DFT results

Compound	Space group	Functional	Volume [Å³ per atom]	experiment
InN	P42/mnm	r2SCAN meta-GGA	16.3	InN (P63mc): volume = 15.39 Å³/atom (diffraction)
NaCu2	Fd-3m	r2SCAN meta-GGA	15.2	-
ReSeS	C2/c	vdW-DF-cx	19.6	-
NaRhGeO₄	P2₁/m, no. 11	r2SCAN meta-GGA	12.1	-
NaCu₂AsS₄	Pmn2₁, no. 31	r2SCAN meta-GGA	20.3	-
lithium metaniobate	R3, no. 146	HSE06 hybrid DFT	10.8	LiNbO3 (R3c): volume = 10.63 Å³/atom (293 K, diffraction)
Sc₂CSb	R3̄m, no. 166	r2SCAN meta-GGA	18.1	-
Pd₅TlTe	P4/mmm, no. 123	r²SCAN+rVV10	17.7	-
LiYSi	P63/mmc	GGA-PBEsol	19.0	-
Ti₂O₃F₂	Immm, no. 71	PBE0	12.7	-
NaGaSnP₂	R3m, no. 160	HSE06 hybrid DFT	23.1	-
TbGaF4	Cm	r2SCAN meta-GGA	16.8	-
Cs₂NaGaOS₂	P2₁/c, no. 14	r2SCAN meta-GGA	28.3	-
CsInWO₄BrCl	P1̄, no. 2	HSE06 hybrid DFT	24.5	-
LiMnFeSiN₄	I4̄, no. 82	r2SCAN meta-GGA	10.3	-
NdZn₃Pb	I4mm, no. 107	GGA-PBEsol	20.7	-
Ag₂ZnSiTe₄	Pc, no. 7	r2SCAN meta-GGA	29.9	-
HfGeSi	Cmcm, no. 63	r2SCAN meta-GGA	17.1	-
Zr3Mo3SiC5	R3m	r2SCAN meta-GGA	12.3	-
HfMnFe₂Co₄	I4/mmm, no. 139	r2SCAN meta-GGA	12.6	-
KHo₂CuO₄	P3̄m1, no. 164	r2SCAN meta-GGA	15.4	-
Cu₂In₃Ga	P4̄m2, no. 115	r2SCAN meta-GGA	19.6	-
Ca₂MgC₃P₂	P3̄m1, no. 164	r2SCAN meta-GGA	17.9	-
Y₄Ta₂₀Bi₄Sb₇O₄	C2/m, no. 12	r²SCAN+rVV10	19.5	-